Computed values

| formula | space group | case | method | remark | result | expt. |
|---|---|---|---|---|---|---|
| Ba2V3MoO4F17 | #1 | start: r²SCAN | derived from DFT (r2SCAN) | - | r²SCAN bandgap before the G₀W₀ correction 3.75 eV | - |
| MgNb2RuSe6 | #31 | - | r2SCAN+rVV10 | the magnetic order is undecided | net magnetic moment μ 0.01 μB/atom | - |
| LiInSe2 | #26 | - | r2SCAN+rVV10 | - | net magnetic moment μ 0.00 μB/atom | - |
| Sb2SiSe5 | P21/c | - | r2SCAN+rVV10 | - | net magnetic moment μ 0.00 μB/atom | - |
| U4Co3Ni | #160 | - | r2SCAN | - | calculated density 16.48 g cm⁻³; energy relative to competing phases -9 meV atom⁻¹; E_coh 5.31 eV/atom; electronic DOS g(EF) 0.63 per eV per atom | - |
| AuSbO2 | #15 | - | r2SCAN+rVV10 | - | calculated minimum direct band gap 1.84 eV | - |
| SrPbAs2 | I-42d | - | r2SCAN+rVV10 | - | net magnetic moment μ 0.00 μB/atom | - |
| NaAgMoO4(001) slab | #74 | - | r2SCAN | - | specific surface energy 0.35 J/m² | - |
| AuCrF7 | #4 | - | r2SCAN+U+rVV10 | - | formation energy -1.92 eV/atom | - |
| Cs2CuNbS4(130) slab | #44 | - | r2SCAN | - | specific surface energy 0.22 J/m² | - |
| TiTcO4 | I-4m2 | - | r2SCAN+U | - | cell volume per atom 11.9 Å³/atom | - |
| CaMgMo2N4 | #194 | - | r2SCAN | - | cell volume per atom 10.4 Å³/atom | - |
| LaYFe2Rh2GeSi3 | #99 | double counting: fixed, bands: pbesol, kelvin: 600 | PBEsol+DMFT at 600 K with a fixed double counting, paramagnetic | - | PM-state E_gap (DMFT) 0.0 eV; DMFT quasiparticle mass enhancement m*/mb 1.30; DMFT electronic specific heat coefficient per formula unit 16.5 mJ/(mol K²); largest screened local moment along one axis from paramagnetic DMFT 0.40 Bohr magnetons; highest DMFT-calculated instantaneous local moment along the quantization axis 1.75 Bohr magnetons | - |
| Cu2TaO4 | #9 | - | the learned potential PET-MAD, at its own relaxed structure and not DFT's | - | volume V after geometry optimisation with a machine-learned force field 11.91 Å³/atom; formation energy from a machine learning potential at its own optimized geometries -1.795 eV/atom; ML-potential decomposition energy (negative if stable, all structures relaxed with the same potential) 62 meV atom⁻¹ | - |
| Si3S4 | #119 | - | r2SCAN+rVV10 | - | net magnetic moment μ 0.00 μB/atom | - |
| Mo3Ag2Si5 | #59 | - | r2SCAN | - | net magnetic moment μ 0.00 μB/atom | - |
| ZrWTe4 | #149 | - | r2SCAN+rVV10 | - | cell volume per atom 28.9 Å³/atom | - |
| AgFeF5(10-2) slab | #15 | - | r2SCAN+U | - | specific surface energy 0.49 J/m² | - |
| Si8C3F22 | #5 | - | rev-vdW-DF2 | - | calculated density 2.19 g cm⁻³; energy relative to competing phases 69 meV atom⁻¹ | - |
| BaCa2MnPHF4 | #160 | - | r2SCAN | - | stabilisation energy of spiral magnetic order with respect to the lowest-energy collinear order 17.3 meV per magnetic atom; magnitude of the spin-spiral wave vector q 294 ° per nm; spin-spiral period length 2π/q 12 Å; canting angle from collinear alignment of the spin spiral's closest spins that rotate relative to each other 60 degrees | - |
| Sr2Bi2O7 | #74 | - | G0W0 with spin-orbit coupling | - | calculated bandgap energy 2.01 eV | - |
| ScAlNb2Te6 | #2 | - | r2SCAN+rVV10 | - | net magnetic moment μ 0.00 μB/atom | - |
| HfTaN3 | C2/m | - | r2SCAN | - | cell volume per atom 13.9 Å³/atom | - |
| Cd3SeS2 | #43 | - | r2SCAN+rVV10 | - | calculated density 5.09 g cm⁻³; energy relative to competing phases 5 meV atom⁻¹; E_coh 2.90 eV/atom | - |
| Fe4GeO8 | #187 | - | r2SCAN+U | - | energy gain ΔE of the lowest spin order identified, collinear or noncollinear, vs. the candidate's own order 18.8 meV per magnetic atom; non-collinear energy gain ΔE at fixed cell and atomic positions 22.5 meV per magnetic atom; spin-spin angle θij of the nearest noncollinear pair 120 degrees; energy gain of noncollinear order over the lowest collinear state 18.8 meV per magnetic atom; energy gain of noncoplanar order over the lowest coplanar or collinear state 0.0 meV per magnetic atom; stabilisation of the most favourable collinear or non-collinear magnetic structure with respect to FM 245 meV per magnetic atom | - |
| HgVTe2 | P63/mmc | double counting: fixed, bands: r2scan, kelvin: 600 | r2SCAN+DMFT at 600 K with a fixed double counting | - | magnetic-ion share of the DMFT DOS at the gap edge where that share is smaller (0 if gapless or if a wide band sets the gap) 0.00 % | - |
| PbFe2O4 | I-4 | - | HSE06 | - | net magnetic moment μ 0.00 μB/atom | - |
| Co2NbIn | #225 | - | r2SCAN | - | largest local moment 1.23 Bohr magnetons; saturation magnetization 0.40 T; magnitude of the spin polarization at the Fermi level 95 %; lowest energy among non-FM spin configurations, referenced to FM 29 meV per magnetic atom | - |
| delafossite CuInO2 | - | - | r2SCAN | - | cell volume per atom 13.7 Å³/atom | volume 13.60 Å³/atom (diffraction) |
| BaNiC | #166 | - | r2SCAN | - | calculated density 5.70 g cm⁻³; energy relative to competing phases 65 meV atom⁻¹; E_coh 4.83 eV/atom; electronic DOS g(EF) 0.55 per eV per atom | - |
| HgSc2SiO6 | #2 | - | r2SCAN+rVV10 | - | calculated bandgap energy 3.55 eV | - |
| Sc3Mn2Si3 | Cmcm | - | r2SCAN | - | net magnetic moment μ 0.00 μB/atom | - |